Calculated properties

compound	space group	functional	result	measured
Hf1 K2 S6 Sc2	C2/m, no. 12	HSE06	theoretical smallest direct gap 3.24 eV; theoretical energy gap including spin-orbit interaction 2.58 eV; theoretical minimum vertical band gap in the presence of SOC 3.24 eV	-
Co1 Ge2 Rh1 V2	Pm, no. 6	HSE06	theoretical smallest direct gap 1.31 eV; theoretical energy gap including spin-orbit interaction 1.29 eV	-
I7 S1 Ta3	P3m1, no. 156	HSE06	theoretical smallest direct gap 1.25 eV; theoretical energy gap including spin-orbit interaction 1.21 eV; theoretical minimum vertical band gap in the presence of SOC 1.21 eV	-
Al1 As3 Rb6	P21/m, no. 11	r2SCAN+rVV10	theoretical smallest direct gap 0.78 eV	-
Li2SnTeO6	Pnn2	HSE06	theoretical smallest direct gap 4.21 eV; theoretical energy gap including spin-orbit interaction 4.21 eV; theoretical minimum vertical band gap in the presence of SOC 4.21 eV	band gap 4.0 eV
At1 Cs1 O3	R3m, no. 160	HSE06	theoretical smallest direct gap 3.22 eV; theoretical energy gap including spin-orbit interaction 2.31 eV; theoretical minimum vertical band gap in the presence of SOC 2.31 eV	-
Pt2 S6 Te1	P-31m, no. 162	HSE06	theoretical smallest direct gap 1.08 eV; theoretical energy gap including spin-orbit interaction 0.18 eV; theoretical minimum vertical band gap in the presence of SOC 0.97 eV	-
Sb2 Se3	Fdd2, no. 43	HSE06	theoretical smallest direct gap 0.54 eV; theoretical energy gap including spin-orbit interaction 0.38 eV; theoretical minimum vertical band gap in the presence of SOC 0.40 eV	Sb2 Se3 (orthorhombic, Pnma): band gap 1.2 eV; Sb2 Se3 (phase not stated): smallest direct gap 1.17 eV (polycrystal, stoichiometric)
Cr1 H6 K2 Na1	Fm-3m, no. 225	HSE06	theoretical smallest direct gap 4.84 eV	-
Ba2 H8 O8 Sn1	P21/c, no. 14	HSE06	theoretical smallest direct gap 5.64 eV; theoretical energy gap including spin-orbit interaction 5.64 eV; theoretical minimum vertical band gap in the presence of SOC 5.64 eV	-
Ag1 Cl6 La1 Li2	R3, no. 146	r²SCAN	theoretical smallest direct gap 3.87 eV	-
AgSbS2	Pnma	HSE06	theoretical smallest direct gap 1.98 eV; theoretical energy gap including spin-orbit interaction 1.92 eV; theoretical minimum vertical band gap in the presence of SOC 1.95 eV	AgSbS2 (miargyrite, monoclinic, Cc): band gap 1.72 eV (powder, diffuse reflectance spectroscopy); AgSbS2 (phase not stated): band gap 1.73 eV
As3 In5 S3	Pmm2, no. 25	HSE06	theoretical smallest direct gap 1.00 eV; theoretical energy gap including spin-orbit interaction 0.98 eV	-
Co1 Ge2 O6 Zn1	P21/c, no. 14	HSE06	theoretical smallest direct gap 3.11 eV	-
La4N2Te2Se	C2/m	r2SCAN+rVV10	theoretical smallest direct gap 0.97 eV; theoretical energy gap including spin-orbit interaction 0.87 eV	-
Al2 Ba1 P2	P21/m, no. 11	r²SCAN	theoretical smallest direct gap 0.49 eV	-
Au2 Br8 Ca1	I422, no. 97	HSE06	theoretical smallest direct gap 1.51 eV; theoretical energy gap including spin-orbit interaction 1.37 eV; theoretical minimum vertical band gap in the presence of SOC 1.51 eV	-
Ce1 Co1 F6 K1	P-31c, no. 163	HSE06	theoretical smallest direct gap 4.39 eV	-
Ag2 Cl5 Y1	C2/c, no. 15	HSE06	theoretical smallest direct gap 4.39 eV; theoretical energy gap including spin-orbit interaction 4.18 eV	-
Cl7 Cs2 Sb1	Fm-3m, no. 225	HSE06	theoretical smallest direct gap 1.81 eV; theoretical energy gap including spin-orbit interaction 1.33 eV; theoretical minimum vertical band gap in the presence of SOC 1.81 eV	-
BaBi2F12	P-1	GW (G0W0@r2SCAN)	theoretical smallest direct gap 6.53 eV; VBM quasiparticle weight Z 0.74; quasiparticle residue at the bottom of the conduction band 0.82; theoretical energy gap including spin-orbit interaction 6.56 eV; theoretical minimum vertical band gap in the presence of SOC 6.56 eV	-
La1 O8 P2 Rb3	P-3m1, no. 164	HSE06	theoretical smallest direct gap 6.33 eV; theoretical energy gap including spin-orbit interaction 6.29 eV	-
Cr1 O1 Se1	C2/m, no. 12	HSE06	theoretical smallest direct gap 2.09 eV	-
Cl8 Np1 Rb1 Tl2	P2/m, no. 10	HSE06	theoretical smallest direct gap 0.40 eV	-
Rb2AgGdF6	Fm-3m	HSE06	theoretical smallest direct gap 4.86 eV	-
O5 Te1 Zr1	C2/c, no. 15	HSE06	theoretical smallest direct gap 4.12 eV; theoretical energy gap including spin-orbit interaction 3.68 eV; theoretical minimum vertical band gap in the presence of SOC 4.13 eV	-
Ba1 Bi2 S4	Cmcm, no. 63	r2SCAN+rVV10	theoretical smallest direct gap 1.17 eV; theoretical energy gap including spin-orbit interaction 0.51 eV	-
Co1 O7 P2	P21/c, no. 14	r2SCAN+U	theoretical smallest direct gap 1.26 eV	-
Ag1 Ca1 S1 Te2 Y1	Cmcm, no. 63	HSE06	theoretical smallest direct gap 1.83 eV; theoretical energy gap including spin-orbit interaction 1.28 eV; theoretical minimum vertical band gap in the presence of SOC 1.62 eV	-
Au2In2SeS3	C2	HSE06	theoretical smallest direct gap 1.73 eV; theoretical energy gap including spin-orbit interaction 1.58 eV; theoretical minimum vertical band gap in the presence of SOC 1.71 eV	-
Co1 Rb1 S3 Ti1	P21/m, no. 11	HSE06	theoretical smallest direct gap 1.00 eV	-
Br7 Li2 Mn2	C2/m, no. 12	HSE06	theoretical smallest direct gap 0.92 eV	-